1. cubic strontium titanate, Fe-for-Ti substitution (FeTi), 1 of 8 replaced: DFT (PBE) cell spin magnetic moment 3.926 Bohr magnetons, largest on-site spin moment 3.244 Bohr magnetons
2. BiSbSeTe2 (#12), isolated sheet, 1-layer: PET-OMat-S+D3(BJ) (machine-learned potential) E_form -0.18 eV atom⁻¹
3. Sb4Se3Te3 (#2), neutral Sb vacancy (VSb) (next to 4 Se and 2 Te), calculated in a cell of 30 atoms: PBE+D3(BJ) average outward displacement of the defect's nearest neighbors -0.005 Å, largest host-atom relaxation distance 0.432 Å
4. ReGe2 (#12), (100) surface plane, t_film = 16.0 Å: DFT-LDA WF 4.91 eV
5. KNaTe (#62), (001) surface plane, t_film = 18.5 Å: rev-vdW-DF2 ionization potential 3.71 eV
6. SnGe9 (#8), neutral Ge vacancy (VGe) (site 5 of 9), calculated in a cell of 30 atoms: DFT-LDA DOS within ~0.4 eV of EF 0.218 states/eV per atom
7. B1 sodium hydride: HSE06@PBE calculated largest energy gap near the Fermi level 4.856 eV, calculated energy gap between occupied and unoccupied states 4.856 eV
8. Cd2PCl (#156): HSE03 calculated Eg 0.00 eV
9. WCoCuAl (#99), (110) surface plane, t_film = 5.9 Å: r2SCAN+rVV10 (remark: doubtful: it includes the strain energy of another functional's geometry) surface energy σ 2.63 J/m²
10. NiCo2Si6 (#71): DFT (PBEsol) V/N 12.6 Å^3/atom
11. yttrium nickel borocarbide (#139), (100) surface plane, t_film = 7.0 Å: DFT (PBE) (remark: doubtful: it includes the strain energy of another functional's geometry) surface energy σ 2.15 J/m²
12. Ni6Cu2AgIn3 (#187): DFT (PBEsol) E_form 0.10 eV atom⁻¹
13. LaFe2P2 (#139), (101) surface plane, t_film = 7.1 Å: DFT (PBEsol) (remark: doubtful) surface energy σ 1.91 J/m²
14. alpha-germanium nitride: DFT-LDA (remark: doubtful) harmonic mean of the directional hole effective masses 1.353 m_e
15. MgZnO2 (#123), (110) surface plane, t_film = 6.4 Å: HSE06 hybrid DFT EA 2.89 eV
16. magnesium titanate (#12): DFT (PBE) lattice parameter along the a axis 12.94 Å, b-axis lattice constant 3.191 Å, c-axis length 5.850 Å, volumetric mass density 3.374 g cm⁻³, average distance from each atom to its closest neighbor 1.867 Å, β (conventional cell) 101.7 degrees [experimental value: MgTiO3 (hexagonal, R-3): density = 4 g/cm³ (approximate)]
17. α-PbO2-type GeO2 (Pbcn): HSE06@PBE calculated Eg 3.64 eV [experimental value: GeO2 (rutile, P42/mnm): band gap = 4.68 eV (10 K, optical absorption)]
18. NbW2Mo3 (C2/m), (100) surface, 9.5 Å film: DFT (PBEsol) surface energy σ 3.99 J/m²
19. MgFe2O3 (#139), (001) surface plane, t_film = 12.9 Å: DFT (PBEsol) net magnetic moment μ 1.32 μB/atom
20. Pd2Al3 (#12), -1.5% biaxial strain in the (11-20) plane: revPBE DOS within ~0.4 eV of EF 0.250 states/eV per atom
21. Re2AlB2 (Cmmm), (110) surface, 8.8 Å film: DFT-LDA WF 5.10 eV
22. dimolybdenum nitride (#166), (11-20) surface plane, t_film = 7.3 Å: DFT (PBE) DOS within ~0.2 eV of EF 0.878 states/eV per atom
23. LuSc2TaO7 (C2221): DFT (PBEsol) ΔH_mix relative to Lu3TaO7 (C2221) and Sc3TaO7 (C2221) -26.52 meV/atom
24. zinc oxide, thin film exposing the (100) face, ~11 Å thick: rev-vdW-DF2 ionization potential 5.89 eV